First-principles data

formula & symmetry & system & method & mean atomic volume [Å3/atom] & experiment \\
\hline
Fr$_{2}$TlInI$_{6}$ & Fm$\bar{3}$m, cubic & - & r²SCAN+SOC & 48.5 & - \\
CaLa$_{2}$InO & P4/mmm, tetragonal & - & HISS & 25.4 & - \\
hexagonal-diamond Ge & P6$_{3}$/mmc, hexagonal & - & r2SCAN & 22.8 & Ge (Fd-3m): volume = 22.64 Å³/atom (298 K, diffraction) \\
KIF$_{2}$ & P6$_{3}$/mmc, hexagonal & ε$_{biax}$ = -1.5% in the (10$\bar{1}$0) plane & HSEsol & 24.9 & - \\
HfTa3Pd2Si4 & Cm & - & r2SCAN & 15.3 & - \\
Na$_{2}$BaSiS$_{4}$ & I$\bar{4}$2m, tetragonal & - & vdW-DF-C09 & 24.1 & - \\
HfWTi$_{2}$C$_{4}$ & R3m, rhombohedral & - & r²SCAN+SOC & 10.7 & - \\
AuAlS$_{2}$ & P2/c, monoclinic & uniaxial [001] strain of +2.25% & HSE06 & 19.1 & - \\
BiSI & P3m1, trigonal & - & rVV10 & 33.3 & BiSI (Pnma): volume = 29.62 Å³/atom (diffraction) \\
SrZn$_{2}$Si$_{2}$N & Fmmm, orthorhombic & - & vdW-DF3-opt1 & 16.9 & - \\
Zr$_{3}$PtSe$_{8}$ & P$\bar{3}$m1, trigonal & under 3 GPa & r²SCAN+D3(BJ) & 22.7 & - \\
Ca$_{2}$Mg$_{2}$AgAu$_{3}$Zn$_{2}$ & C2, monoclinic & - & PBEsol & 20.6 & - \\
PtSSe & P$\bar{3}$m1, trigonal & - & vdW-DF3-opt2 & 19.5 & - \\
CaIn$_{2}$PbBr$_{6}$ & R3, rhombohedral & uniaxial [0001] strain of -1.5% & PBEsol & 35.3 & - \\
Mo$_{6}$SiAs & Pm$\bar{3}$, cubic & - & PBEsol & 14.6 & - \\
PtTe$_{3}$ & P4/mmm, tetragonal & - & SCAN & 25.2 & - \\
GeO & I4/m & - & vdW-DF-C09 & 16.7 & - \\
cubic spinel Zn$_{2}$GeO$_{4}$ & - & - & MN15 & 10.3 & Zn2GeO4 (R-3): volume = 13.41 Å³/atom (diffraction) \\
B$_{4}$PAs$_{2}$Sb & R3m, rhombohedral & - & r²SCANh & 14.2 & - \\
zinc-blende CdS & F$\bar{4}$3m, cubic & ε$_{biax}$ = +0.5% in the (110) plane & r²SCAN-L & 25.7 & unstrained CdS (F-43m): volume = 24.81 Å³/atom (diffraction) \\
BaNi$_{3}$Cu$_{2}$ & P6/mmm, hexagonal & - & HSE12s & 15.6 & - \\
Cs2Rb2OIBr & I4mm & - & MACE-MPA-0 (machine-learned potential) & 42.9 & - \\
InSn & P4/mmm, tetragonal & - & PET-OMat-S (machine-learned potential) & 28.0 & - \\
TiMoSi$_{2}$C$_{4}$ & P3m1, trigonal & under 8 GPa & r²SCAN+SOC & 11.3 & - \\